## SrAuO2I (Cmcm)
HSE results
formation energy: -1.3 eV/atom

## rubidium peroxide (P42/mnm)
HSE results
calculated least direct gap: 2.40 eV

## V3PtB4 (Pmmm)
GGA-PBE results
volume: 10 Å³/atom

## W3Ni2N (P4132)
r²SCAN results
density: 15.60 g/cm³
energy above competing phases: -1 meV/atom
cohesive energy: 6.52 eV/atom
states at Fermi level: 0.39 per eV per atom

## Sr2FeAs2 (Ibam)
r2SCAN+rVV10 results
formation energy: -1.0 eV/atom

## Na5AuO3 (Cccm)
HSE results
calculated band gap: 1.8 eV

## MnGe (P63/mmc)
r²SCAN results
magnetic moment: 1.5 μB/atom
lab value: MnGe (cubic B20 (FeSi type), P213): saturation moment per atom = 1 μB (ceramic, high-field magnetisation)

## Pt2InSbS2 (P21)
r²SCAN results
bulk modulus: 121 GPa

## YFe2Co3 (P6/mmm)
GGA-PBE results
density: 7.38 g/cm³
cohesive energy: 4.99 eV/atom
states at Fermi level: 0.63 per eV per atom

## BF3 (P212121)
r2SCAN+D4 results
volume: 13 Å³/atom
lab value: BF3 (P-1): volume = 14.54 Å³/atom (diffraction)

## NaV3O8 (P2/c)
r2SCAN+U results
density: 3.85 g/cm³
energy above competing phases: 31 meV/atom

## La2MgNiO6 (R-3)
PBE+U results
volume: 12 Å³/atom

## Ba3Fe4CrO12 (C2)
r2SCAN+U results
energy above competing phases: 9 meV/atom

## CsMnFeTe3 (C2/m)
r2SCAN+rVV10 results
energy above competing phases: 26 meV/atom

## Ba2BeF6 (C2/c)
r²SCAN results
formation energy: -4.0 eV/atom

## Ti2Fe3Si (R-3m)
r²SCAN results
largest atomic moment: 2.16 μB
magnetisation: 0.61 T
size of the spin polarisation at Fermi level: 39 %

## Li2FeO3 (C2/m)
r2SCAN+U results
density: 3.80 g/cm³
energy above competing phases: 1 meV/atom

## Li2MnF4 (C2/m)
r2SCAN+U results
magnetic moment: 0.0 μB/atom

## Si2O3(SO4) (C2)
HSE results
magnetic moment: 0.0 μB/atom

## Rb2PbSnO3 (R3m)
HSE results
calculated band gap: 1.9 eV

## BaCuMnO3 (C2/c)
r²SCAN results
magnetic moment: 0.0 μB/atom

## CaLuPd6Ge (R3m)
r²SCAN results
density: 9.65 g/cm³
energy above competing phases: 44 meV/atom
cohesive energy: 4.63 eV/atom
states at Fermi level: 0.24 per eV per atom

## Cu2O(SO4) (Fddd)
r²SCAN results
volume: 11 Å³/atom
lab value: Cu2O(SO4) (C2/m): volume = 11.94 Å³/atom (diffraction)

## BaLaCoPtO6 (R-3)
r2SCAN+U results
calculated band gap: 0.0 eV

## BiBS3 (P63)
r2SCAN+rVV10 results
density: 4.66 g/cm³
energy above competing phases: 73 meV/atom
cohesive energy: 4.01 eV/atom

## Li2Ti2WOF14 (I41/a)
r2SCAN+rVV10 results
scattering efficiency of the strongest Raman line above 50 cm⁻¹: 78.5 10⁻⁹ per cm and steradian
scattering efficiency of all the Raman lines above 50 cm⁻¹, longitudinal ones aside: 346.9 10⁻⁹ per cm and steradian
share of the strongest Raman line in the spectrum's area: 23 %
highest vibration at Γ, without the longitudinal shift: 1010 cm⁻¹

## Tl2Pd3Se4 (Fmmm)
r²SCAN results
volume: 25 Å³/atom

## La7Ir3 (P63mc)
r²SCAN results
density: 8.70 g/cm³
energy above competing phases: -8 meV/atom
cohesive energy: 5.52 eV/atom
states at Fermi level: 1.05 per eV per atom

## CsCuF3 (I4/mcm)
HSE results
largest atomic moment: 0.79 μB
magnetisation: 0.00 T
lead of parallel spins over the best other order: -37 meV per magnetic atom

## K9Pb (P-3m1), NSP calculation
r²SCAN results
density: 1.30 g/cm³
cohesive energy: 1.08 eV/atom
states at Fermi level: 0.667 per eV per atom

## LiNi2Si (Fm-3m)
r²SCAN results
magnetic moment: 0.0 μB/atom

## HfFe2P2 (I4/mmm)
r²SCAN results
volume: 12 Å³/atom